Computed values

[DFT-r2SCAN] Al1 Au2 La2 (P4/mbm, tetragonal), neutral lanthanum vacancy defect (Vac_La), 30-atom supercell: density of states within about 0.4 eV of the Fermi energy = 0.699 states/eV per atom
[PBEsol+D3(BJ)] Mg1 Se2 Zn1 (P3m1, trigonal), neutral selenium vacancy defect (Vac_Se) (site 4 of 6), relative to the pure elements, supercell of 36 atoms (remark: doubtful: it includes the strain energy of another functional's geometry): E_f = 3.91 eV
[DFT-r2SCAN] C1 N2 Ti3(100) surface (P4/nmm, tetragonal), t_film = 6.0 Å: density of states within about 0.2 eV of the Fermi energy = 0.466 states/eV per atom
[PET-OMat-S (machine-learned potential)] Au4 Ga1 Sc2 Zn1 (R-3m, rhombohedral): Hill shear modulus = 15.08 GPa, Young's modulus (Voigt–Reuss–Hill average) = 43.20 GPa, C11 = 138.5 GPa, C12 = 94.34 GPa, C13 = 85.23 GPa, C33 = 146.2 GPa
[DFT-PBEsol] Al1 B2 N2 P1(100) surface (I-4m2, tetragonal), t_film = 5.9 Å (remark: doubtful: the cells may differ in a second way, such as a distortion that only some of them made, so their differences needn't come from the stated change): ionization energy = 4.64 eV
[DFT-r2SCAN] AuAsTe (Cm), (010) surface, 4.0 Å film: computed band gap = 0.00 eV
[DFT-r2SCAN] Hf2 Sb1(001) surface (I4/mmm, tetragonal), t_film = 4.7 Å: density of states within about 0.2 eV of the Fermi energy = 1.033 states/eV per atom
[OFR2] F6 Li1 Tc1 (Fm-3m, cubic) (remark: doubtful: the average over energy may be far from the value at the Fermi level itself, and can even change the other way): density of states within about 0.4 eV of the Fermi energy = 0.994 states/eV per atom
[N12] Ir2 P2 Y1, (100) thin film, roughly 8 angstroms thick, using the ordered phase's crystallographic axes, outermost iridium atoms replaced by platinum: density of states within about 0.2 eV of the Fermi energy = 0.583 states/eV per atom
[DFT-HSE06] NaCaLaF6 (P3), neutral F vacancy (next to 1 Ca, 8 F, 2 La and 1 Na), 27-atom cell: mean outward relaxation of the nearest neighbours around the defect = -0.006 Å, largest displacement of a host atom = 0.061 Å
[DFT-PBEsol] Hg2Zn3S5 (Imm2): isotropic aggregate VS = 2.075 km/s, θD from the mean sound velocity = 249.7 K
[HSE12s] gamma′-GaSe (R-3m): computed band gap = 1.81 eV [lab value: GaSe (epsilon (2H) layered polytype, P-6m2): band gap 1.95 eV (optical absorption)]